First-principles data

crystal	symmetry	case	method	remark	result	measured
LiLa2AuO2Te2	P-4m2	on the lattice of LiLa2AuO2Se2	MACE-MPA-0+D3(BJ) (machine-learned potential)	-	elastic tensor component C44 12.98 GPa; ν (Hill average) 0.400; isotropic aggregate V_P 4.056 km s⁻¹; transverse sound velocity v_t of the polycrystalline aggregate 1.653 km s⁻¹; Θ_D (elastic) 210.5 K	-
silver tin antimonide AgSnSb	#156	ε_biax = +1% in the (0001) plane, all other strains zero	r2SCAN meta-GGA	-	mean distance to the closest neighbouring atom 2.950 Å; minimum first-shell distance around Sn 2.981 Å; d_max from Sn to its first coordination shell 2.987 Å	-
Zr2TiGa3 intermetallic	#123	-	HSE06 hybrid DFT	-	electronic density of states near the Fermi level (within about 0.2 eV) 0.665 states/eV per atom	-
NiAl2 intermetallic	#12	+0.75% biaxial strain parallel to (100)	r2SCAN meta-GGA	-	calculated VBM–CBM gap 0.0 eV	-
Sn4CSi3	#38	+0.5% biaxial strain parallel to (001)	r2SCAN meta-GGA	-	lattice parameter a 4.091 Å; lattice constant b 8.270 Å; unit-cell parameter c 11.55 Å; density 4.855 g cm⁻³; mean distance to the closest neighbouring atom 2.325 Å; minimum first-shell distance around C 2.249 Å	-
Cs2NaInBr6	Fm-3m	-	WC	-	electron effective mass m* 0.31 m₀	-
Si2GeSn	#25	ε_biax = +4.5% in the (001) plane, all other strains zero	r2SCAN meta-GGA	-	ΔE vs. the undeformed cell 45.70 meV/atom; mean in-plane stress σ_∥ (positive = tensile) 6.213 GPa	-
cobalt nickel silicide CoNiSi	#62	-	DFT (PBEsol)	-	calculated VBM–CBM gap 0.0 eV	-
Ge3SeTe2	I4/mmm	-	DFT (PBEsol)	-	Voigt–Reuss–Hill shear modulus 45.10 GPa; E_Hill 107.8 GPa; elastic tensor component C11 115.6 GPa; elastic tensor component C12 58.56 GPa; elastic tensor component C13 1.32 GPa; elastic tensor component C33 176.0 GPa	-
CaEuFe4Si4	Cmmm	-3% biaxial strain in the (010) plane	DFT (PBEsol)	-	net magnetization 1.0 Bohr magnetons per atom	-
niobium tin telluride Nb3SnTe6	#182	-	r2SCAN+rVV10	-	electronic density of states near the Fermi level (within about 0.4 eV) 0.469 states/eV per atom	-
BaOsF6	R-3	-	HSE06 hybrid DFT	doubtful	hole effective mass (harmonic mean over directions) 7.933 m₀	-
magnesium beryllium zinc telluride Mg2Be2ZnTe5	#160	-	HSE06 hybrid DFT	doubtful: it includes the strain energy of another functional's geometry	E_f -0.4 eV/atom	-
CdGeTeO6	#149	-	DFT (PBEsol)	-	elastic tensor component C33 146.0 GPa; elastic tensor component C44 39.07 GPa; ν (Hill average) 0.313; isotropic aggregate V_P 5.735 km s⁻¹; transverse sound velocity v_t of the polycrystalline aggregate 2.992 km s⁻¹; Θ_D (elastic) 434.8 K	-
lithium iridium sulfide LiIrS2	#164	-	HISS	without LO-TO splitting	highest-frequency Γ mode without LO–TO splitting 356 cm-1	-
Mg3HfTi2Cu6 intermetallic	#65	-	r2SCAN meta-GGA	-	electronic density of states near the Fermi level (within about 0.4 eV) 0.550 states/eV per atom; spin polarization P close to the Fermi level 17.90 %; highest spin moment of any atom 0.543 Bohr magnetons	-
K2NiF4-type C2S	#139	-	HSE06 hybrid DFT	-	lattice parameter a 3.569 Å; unit-cell parameter c 11.65 Å; density 3.854 g cm⁻³; mean distance to the closest neighbouring atom 1.943 Å; minimum first-shell distance around Si 1.785 Å; d_max from Si to its first coordination shell 1.803 Å	a = 3.564, c = 11.66 Å (powder); Ca2SiO4 (phase not stated): density 3.28 g/cm³ (293 K)
C2Cl6Zn	#14	at 2 GPa	MACE-MPA-0+D3(BJ) (machine-learned potential)	-	atomic volume 22 Å³/atom	-
HfCo8 intermetallic	#139	-	MACE-MPA-0 (machine-learned potential)	-	Voigt–Reuss–Hill shear modulus 83.25 GPa; E_Hill 215.8 GPa; elastic tensor component C11 309.1 GPa; elastic tensor component C12 94.64 GPa; elastic tensor component C13 132.7 GPa; elastic tensor component C33 247.9 GPa	-
AgAlSTe	#24	-	DFT-LDA	doubtful: it includes the strain energy of another functional's geometry	E_f -0.5 eV/atom	-
sigma-Ta2Al	#136	+1.2% biaxial strain parallel to (110)	EAM (force field)	-	ΔE vs. the undeformed cell 3.456 meV/atom; mean in-plane stress σ_∥ (positive = tensile) 2.549 GPa	-
Cr2Pd3Pt3 intermetallic	#69	spin-unpolarized	DFT (PBEsol)	-	lattice parameter a 7.612 Å; lattice constant b 7.672 Å; unit-cell parameter c 7.639 Å; density 15.02 g cm⁻³; mean distance to the closest neighbouring atom 2.696 Å	-
LiNbIrGa intermetallic	#216	-	vdW-DF-C09	without LO-TO splitting	highest-frequency Γ mode without LO–TO splitting 456 cm-1	-
magnesium gallium fluoride MgGaF5	#15	ε_biax = -3.6% in the (100) plane, all other strains zero	r2SCAN meta-GGA	-	calculated smallest direct gap 6.637 eV	-